Simulation summary

compound & space group & case & method & remark & result & measured \\
\hline
In₂Ga₄Se₃S₃ & Cm, #8 & - & PBEsol+D3(BJ) & - & calculated widest band gap in the vicinity of the Fermi level 0.894 eV; calculated E_gap (HOMO-LUMO) 0.894 eV & - \\
rhenium nitride tetrachloride & I4, #79 & neutral vacancy on the Cl sublattice, 24-atom host supercell & HSE06 & - & calculated widest band gap in the vicinity of the Fermi level 1.416 eV; calculated E_gap (HOMO-LUMO) 0.173 eV; total spin moment ms of the cell 1 μB; largest atomic spin magnetic moment 0.785 μB & - \\
GeSi2N4 & P21/m & O substituting for N (site 4 of 4), 1 in 16 & LDA & - & calculated widest band gap in the vicinity of the Fermi level 3.160 eV; calculated E_gap (HOMO-LUMO) 0.000 eV & - \\
Mg₂PBr & Cm, #8 & Se-on-P substitution, with 25% selenium and -3% equibiaxial strain parallel to (112̄0) in the ordered crystal's frame & WC & - & calculated widest band gap in the vicinity of the Fermi level 0.348 eV; calculated E_gap (HOMO-LUMO) 0.000 eV & - \\
lanthanum bismuth iron oxide LaBiFe₂O₆ & R3, #146 & Pb-on-Fe substitution (site 2 of 2), 1 in every 6 substituted & PBE0 & doubtful & calculated widest band gap in the vicinity of the Fermi level 1.839 eV & undoped LaBiFe2O6 (orthorhombic perovskite, Pnma): band gap = 2.17 eV (ceramic, UV-Vis-NIR diffuse reflectance) \\
cubic sodium selenoantimonate & I4̄3m, #217 & - & PBE0@PBE & doubtful & calculated widest band gap in the vicinity of the Fermi level 2.525 eV & - \\
Mg5ZnSe6 & P4/mmm & - & AM05 & - & calculated widest band gap in the vicinity of the Fermi level 0.583 eV; calculated E_gap (HOMO-LUMO) 0.583 eV & - \\
chalcopyrite silver gallium sulfide & - & neutral vacancy on the Ag sublattice, 32-atom host supercell & GGA-PBE & - & calculated widest band gap in the vicinity of the Fermi level 1.160 eV; calculated E_gap (HOMO-LUMO) 0.000 eV & undoped AgGaS2 (I-42d): band gap = 2.73 eV (direct) \\
TiSiC2 & P3m1 & As substituting for C (next to 1 Si and 3 Ti), under -1.5% of biaxial strain in the (0001) plane (on the ordered crystal's own axes), 1 in 16 & B3LYP & - & calculated widest band gap in the vicinity of the Fermi level 0.899 eV; calculated E_gap (HOMO-LUMO) 0.000 eV & - \\
Zn2GeSiN4 & Pc & - & HSE06@PBE & - & calculated widest band gap in the vicinity of the Fermi level 3.926 eV; calculated E_gap (HOMO-LUMO) 3.926 eV & - \\
LuInScAlO6 & R3 & - & HSE06 & - & calculated widest band gap in the vicinity of the Fermi level 5.288 eV; calculated E_gap (HOMO-LUMO) 5.288 eV & - \\
trigonal selenium & P3₂21, #154 & substitutional Te impurity, 3.7% Te-doped & PBE+D3(BJ) & - & calculated widest band gap in the vicinity of the Fermi level 0.305 eV; calculated E_gap (HOMO-LUMO) 0.305 eV & undoped Se (hexagonal, P3121): band gap = 1.74 eV (300 K) \\
cesium lithium indium chloride Cs₂LiInCl₆ & Fm3̄m, #225 & O-on-Cl substitution, 8.33% O-doped & rev-vdW-DF2 & - & calculated widest band gap in the vicinity of the Fermi level 2.538 eV; calculated E_gap (HOMO-LUMO) 0.259 eV & - \\
silica & P2₁, #4 & Sb-on-Si substitution (site 2 of 2), 1 in every 12 substituted & HSE06@PBE & - & calculated widest band gap in the vicinity of the Fermi level 3.244 eV; calculated E_gap (HOMO-LUMO) 1.927 eV; total spin moment ms of the cell 1 μB; largest atomic spin magnetic moment 0.195 μB & undoped SiO2 (amorphous, fused silica): band gap = 9.0 eV (298 K) \\
beta-TaNO & - & As-on-O substitution, 1 in every 8 substituted & r²SCAN & - & calculated widest band gap in the vicinity of the Fermi level 1.447 eV; calculated E_gap (HOMO-LUMO) 0.000 eV & undoped TaNO (P21/c): band gap = 2.5 eV \\
sodium beryllium arsenide NaBeAs & P6₃/mmc, #194 & B-on-Be substitution, 1 in every 8 substituted & r²SCAN & - & calculated widest band gap in the vicinity of the Fermi level 0.563 eV; calculated E_gap (HOMO-LUMO) 0.158 eV & - \\
ordered Hf₀.₅Zr₀.₅O₂ & P4̄m2, #115 & neutral antisite Zr on the Hf sublattice, 24-atom host supercell & HSE06@PBE & - & calculated widest band gap in the vicinity of the Fermi level 6.210 eV; calculated E_gap (HOMO-LUMO) 6.210 eV & - \\
ordered Ge₀.₇₅Si₀.₂₅O₂ & C2/m, #12 & Al-on-Si substitution, 1 in every 4 substituted & r²SCAN & - & calculated widest band gap in the vicinity of the Fermi level 3.259 eV; calculated E_gap (HOMO-LUMO) 0.000 eV & - \\
mullite-type Bi₂Al₄O₉ & - & neutral vacancy on the Bi sublattice, 30-atom host supercell & HSEsol & - & calculated widest band gap in the vicinity of the Fermi level 3.560 eV; calculated E_gap (HOMO-LUMO) 0.275 eV; total spin moment ms of the cell 1.005 μB; largest atomic spin magnetic moment 0.577 μB & - \\
Cd4Hg2SSe5 & P3m1 & - & HSEsol & - & calculated widest band gap in the vicinity of the Fermi level 0.671 eV; calculated E_gap (HOMO-LUMO) 0.671 eV & - \\
WO3 & P4/nmm & F substituting for O (next to 1 W), under -0.8% of biaxial strain in the (001) plane, 1 in 24 & GGA-PBE & - & calculated widest band gap in the vicinity of the Fermi level 0.750 eV; calculated E_gap (HOMO-LUMO) 0.000 eV & undoped WO3 (P21/c): band gap = 2.7 eV (indirect) \\
potassium magnesium zinc fluoride K₂MgZnF₆ & Fm3̄m, #225 & Tl-on-Mg substitution, 25% Tl-doped & HSEsol & - & calculated widest band gap in the vicinity of the Fermi level 3.387 eV; calculated E_gap (HOMO-LUMO) 1.324 eV; total spin moment ms of the cell 1 μB; largest atomic spin magnetic moment 0.216 μB & - \\
ordered AlAs₀.₅Sb₀.₅ & R3m, #160 & - & GGA-PBEsol & - & calculated widest band gap in the vicinity of the Fermi level 0.596 eV; calculated E_gap (HOMO-LUMO) 0.596 eV & - \\
thallium metavanadate & Pbcm, #57 & P-on-O substitution (site 3 of 3), 1 in every 24 substituted & LDA & - & calculated widest band gap in the vicinity of the Fermi level 0.935 eV; calculated E_gap (HOMO-LUMO) 0.000 eV & - \\